First-principles data

Pt2ScSn (No. 63) by PBEsol → volume per atom 18 Å^3/atom [experiment: Pt2ScSn (Fm-3m): volume 17.28 Å³/atom (diffraction)]
AlPt2 (No. 51), ε_biax = -3% in the (100) plane by MEAM (force field) → volume per atom 14 Å^3/atom
AgCuCoSn (Pmmm) by SG4 → density of states N(E) averaged over approximately EF ± 0.2 eV 0.643 states/eV per atom, average Fermi velocity 3.668 10⁵ m/s
C2NbSiTi3 (No. 63) by vdW-DF3-opt2 → volume per atom 13 Å^3/atom
CGa2Mn6 (No. 225) by PBEsol → density 7.851 g/cm³, mean nearest-neighbour (NN) spacing 2.081 Å, unit-cell edge length a 7.411 Å, average distance from the Mn site to the atoms in its nearest-neighbour shell 1.926 Å
TiSn3S7Se (R3m), +2% uniaxial strain along [0001], other dimensions held by PBEsol → theoretical E_gap 0.3 eV
CNNaO (No. 160), ε_biax = +1.2% in the (0001) plane by GW (G0W0@PBE) → theoretical E_gap 7.6 eV
As3H4MnNS6 (No. 146), ε_biax = +1.5% in the (0001) plane by r2SCAN0 → net magnetic moment μ 0.3 Bohr magnetons per atom
InN4PZn2 (No. 82) by optB88-vdW → theoretical smallest direct gap 1.868 eV
Ti4NbW3Cu4 (Pmm2) by HSE06 → density of states N(E) averaged over approximately EF ± 0.4 eV 0.515 states/eV per atom
Ag3HfNaTe4 (No. 215) by M06-SX → conduction-band effective mass 1.62 m_0
CrI3Rb (No. 12), ferromagnetic by HLE16 → net magnetic moment μ 0.8 Bohr magnetons per atom
Cu5Pd3Ru (No. 44) by SevenNet-0 (machine-learned potential) → compression modulus 153 GPa
MnCo2Zn3 (Cmmm) by LDA → density of states N(E) averaged over approximately EF ± 0.2 eV 0.914 states/eV per atom, spin polarisation near the Fermi level -55.60 %, largest local spin magnetic moment μ_spin 2.969 μB
Ge5C3 (P-4m2) by optB88-vdW (remark: doubtful: it includes the strain energy of another functional's geometry) → E_form 1.1 eV atom⁻¹
Co2Ti (No. 65) by r²SCAN (remark: doubtful) → density of states N(E) averaged over approximately EF ± 0.2 eV 0.738 states/eV per atom, spin polarisation near the Fermi level -60.87 %, largest local spin magnetic moment μ_spin 1.049 μB
Cl6CsInPb (No. 149), ε_biax = -0.75% in the (0001) plane by DSH → theoretical smallest direct gap 6.574 eV
ordered Hf0.5Zr0.25Ti0.25O2 (No. 25) by PBEsol → E_form -3.3 eV atom⁻¹
Cu2FeNi (No. 99) by PET-OMat-S (machine-learned potential) → lowest ω_opt(Γ) (< 0 if imaginary) 132.4 cm⁻¹
TaMo2PtSe8 (P2/m) by LDA → theoretical E_gap 0.0 eV
pseudobrookite O5Sc2Ti by r²SCAN → E_form -3.7 eV atom⁻¹
ordered In0.4Ga0.6P0.6Sb0.4 (No. 160) by HSE06 → theoretical E_gap 0.0 eV
Cl6KRbZr (No. 82) by PBEsol → E_form -2.0 eV atom⁻¹
O6OsSr2Ti (No. 225) by PBEsol → lowest ω_opt(Γ) (< 0 if imaginary) 26.56 cm⁻¹
MnNi12Pd3 (No. 123) by r2SCAN+rVV10 → density of states N(E) averaged over approximately EF ± 0.4 eV 0.994 states/eV per atom, spin polarisation near the Fermi level -69.24 %, largest local spin magnetic moment μ_spin 3.633 μB
ordered LaAs0.8Sb0.2 (No. 166) by SevenNet-l3i5 (machine-learned potential) (remark: without LO-TO splitting) → highest Γ-point phonon frequency 164 cm⁻¹
BaCoCuLuO5 (No. 99) by MVS → net magnetic moment μ 0.4 Bohr magnetons per atom
CdCu2S2Se2Sn (No. 1), P1 ordering, 67% unlike pairs by r²SCAN → total-energy difference E − E(ordered C2) 4.409 meV per atom
CuPd2Sn (No. 123) by TM → volume per atom 15 Å^3/atom
In2Al2P3Sb (R3m) by LDA (remark: doubtful: it includes the strain energy of another functional's geometry) → E_form -0.2 eV atom⁻¹
Mg4Pt2SrY (No. 38) by HSE03 → density of states N(E) averaged over approximately EF ± 0.2 eV 0.486 states/eV per atom
Al9Mn2Sr (No. 191) by PBEsol+SOC → theoretical E_gap 0.0 eV